First-principles data

- rock-salt PbSe in Fm-3m, -1.6% biaxial strain in the (001) plane: DFT-LDA lowest optical phonon frequency at Γ (imaginary shown as negative) 38.12 cm-1
- magnesite (MgCO3) in R-3c, at 3 GPa: DFT (PBEsol) (remark: without LO-TO splitting) highest Γ-point phonon frequency 1462 cm-1; vs expt.: MgCO3 (R-3c) at ambient pressure: highest zone-centre phonon = 1446 cm⁻¹ (single crystal, Raman)
- Ca1 O1, +2.4% equibiaxial strain in (001): DFT (PBEsol) hole effective mass (harmonic mean over directions) 0.830 m0, E(ε) − E(0) 10.87 meV/atom, average in-plane stress (σxx + σyy)/2 (tensile > 0) 5.270 GPa
- ilmenite CdSnO₃: PET-OMat-S (machine-learned potential) direction-averaged lattice contribution to the thermal conductivity at room temperature 5.705 W m-1 K-1, κph(300 K) perpendicular to the c axis 6.178 W m-1 K-1, phonon thermal conductivity along the c-axis at room temperature 4.759 W m-1 K-1, Tr(κL)/3 at room temperature with zero isotopic mass variance 5.777 W m-1 K-1